Simulation summary

When IrMoSiGe [No. 25] (at 6 GPa) is calculated with WC, the computed band gap is 0.00 eV.
In experiments on GaPO4 (P3121), the band gap is 7.1 eV. We ran PBEsol on α-gallium(III) phosphate and found that its computed band gap is 4.57 eV.